First-principles data

Within HSE06, CuCNS (P63mc) (+1% biaxial strain in the (10-10) plane) is found to have a calculated minimum direct energy gap of 3.685 eV. Measurements on CuCNS (rhombohedral beta-CuCNS, R3m) find a smallest direct gap of 3.84 eV (film, UV-vis absorption). PtNiCuAl3 (P3m1) was studied in vdW-DF-C09, where its calculated band gap equals 0.00 eV. RhTiAs (F4̄3m) (uniaxial [111] strain of +1%) was studied in PBEsol, where its strain energy Es equals 0.987 meV atom⁻¹ and its uniaxial stress (tension positive) equals 1.944 GPa. SmNaO₂ (I4₁/amd) was studied in LDA+U, where its total magnetic moment per atom equals 1.25 μ_B/atom. Within r²SCAN, MoCrV₃ (Cmcm) (remark: doubtful) is found to have an average distance from each atom to its closest neighbor of 2.548 Å. Within optB86b-vdW, SnBaTe (P6̄m2) is found to have an electronic DOS in a window of about ±0.2 eV centered on the Fermi energy of 0.580 states/eV per atom and an average band velocity magnitude at EF of 5.706 10⁵ m/s. Within r²SCAN, Ca3YLu2Rh6 (Cmmm) is found to have an electronic DOS in a window of about ±0.4 eV centered on the Fermi energy of 0.362 states/eV per atom, a highest Γ-point phonon frequency of the simulation cell of 241.1 1/cm and an excess enthalpy over a mechanical mixture of P4/mmm CaYRh₂ and P4/mmm CaLuRh₂ of 1.654 meV atom⁻¹. Within EAM (force field), AlPtTi (P6₃/mmc) is found to have a cell volume per atom of 16.5 Å³/atom. CuSnAsSb (R3m) was studied in revTPSS (remark: doubtful: it includes the strain energy of another functional's geometry), where its E_f equals 0.18 eV per atom. NbAlPb₂O₆ (P4/mmm) was studied in MACE-MPA-0 (machine-learned potential), where its min. optical phonon freq. at Γ (imag. as negative) equals -99.81 1/cm. Within vdW-DF-C09, NiRuSc₂ (Fm3̄m) is found to have an E_f of -0.60 eV per atom. Within rVV10, ScSeF (C2/m) ((001) biaxial strain, ε = +0.75%) is found to have a calculated minimum direct energy gap of 1.661 eV. Within MS1, Ge₂N₂O (I4/mmm) is found to have a cell volume per atom of 13.1 Å³/atom. Measurements on Ge2N2O (Cmc21) find a volume of 13.68 Å³/atom (diffraction). chalcopyrite ZnGeAs2 (I-42d) (+3.6% biaxial strain in the (110) plane, other dimensions held) was studied in PBEsol, where its strain energy Es equals 27.40 meV atom⁻¹ and its average of the two in-plane principal stresses (tension taken as positive) equals 5.033 GPa. Within MS2, AlGa₄P₂As₃ (R3m) ((0001) biaxial strain, ε∥ = +3%, ε⊥ = 0) is found to have a calculated minimum direct energy gap of 1.020 eV. Within PBEsol, Mo₉W₂Nb (Immm) ((010) biaxial strain, ε = -1.5%) is found to have a min. optical phonon freq. at Γ (imag. as negative) of 137.9 1/cm. Within r²SCAN, AgSrSCl (P4/nmm) (+2.4% uniaxial deformation along [001], cell otherwise fixed) is found to have a strain energy Es of 2.508 meV atom⁻¹ and a uniaxial stress (tension positive) of 1.427 GPa. Ge₂Sn₄SiC (Amm2) was studied in r²SCAN, where its average nearest-neighbor distance around Sn (CN = 2) equals 2.521 Å. Within LDA, PdAu (I4₁/amd) (constrained to the PtPd lattice) (remark: doubtful) is found to have an average band velocity magnitude at EF of 3.650 10⁵ m/s. Within HSE06, RuZr₂Ti (I4/mmm) is found to have an electronic DOS in a window of about ±0.2 eV centered on the Fermi energy of 0.773 states/eV per atom. Within PBEsol+SOC, MgNdPtGe2 (I-4m2) is found to have an electronic DOS in a window of about ±0.2 eV centered on the Fermi energy of 1.196 states/eV per atom, a largest on-site spin moment of 3.017 μB and a largest absolute orbital contribution to an atom's magnetic moment of 2.321 μB. Within PBEsol, AlBiF₆ (R3̄) is found to have a G_Hill of 21.79 GPa, a Young's modulus E in the Hill approximation of 42.53 GPa, an elastic stiffness c11 of 37.95 GPa, an elastic stiffness c12 of -17.13 GPa and an elastic stiffness c13 of 12.56 GPa. MgCd₄S₄Se (R3m) ((112̄0) biaxial strain, ε = +2.4%) was studied in PET-OMAD-S (machine-learned potential), where its cell volume per atom equals 25.5 Å³/atom. Hf₂Ge (I4/mcm) was studied in PBEsol, where its electronic DOS in a window of about ±0.2 eV centered on the Fermi energy equals 0.389 states/eV per atom. Pt2CdZn (Pmmm) was studied in HSEsol+SOC, where its electronic DOS in a window of about ±0.2 eV centered on the Fermi energy equals 0.181 states/eV per atom and its average band velocity magnitude at EF equals 11.86 10⁵ m/s. Within r²SCAN+rVV10, Zn2TiO4 (Fd-3m) is found to have a cell volume per atom of 10.6 Å³/atom. As measured, Zn2TiO4 (P4322) has a volume of 10.81 Å³/atom (diffraction). Within HSE06, L12 Ni₃Ti (Pm3̄m) (remark: doubtful: the average over energy may be far from the value at the Fermi level itself, and can even change the other way) is found to have an electronic DOS in a window of about ±0.2 eV centered on the Fermi energy of 0.207 states/eV per atom and an average band velocity magnitude at EF of 3.573 10⁵ m/s. Ba2CoAuN (P4/mmm) was studied in r²SCAN, where its calculated band gap equals 0.00 eV. Within HSE06, ScWN3 (Pm) is found to have a calculated band gap of 1.41 eV. PbSnAu₂Ag₂O₄ (C2) ((001) biaxial strain, ε∥ = +1%, ε⊥ = 0) was studied in DD-r²SCANH, where its calculated minimum direct energy gap equals 2.097 eV. Within r²SCAN, CdHgSSe (P6₃mc) (remark: without LO-TO splitting) is found to have an ω_max(Γ) of 277 1/cm. AuPd₃ (I4/mmm) ((100) biaxial strain, ε = -2.25%) was studied in HSE12, where its electronic DOS in a window of about ±0.2 eV centered on the Fermi energy equals 0.657 states/eV per atom, its average band velocity magnitude at EF equals 4.488 10⁵ m/s, its strain energy Es equals 0.605 meV atom⁻¹ and its average of the two in-plane principal stresses (tension taken as positive) equals 0.981 GPa.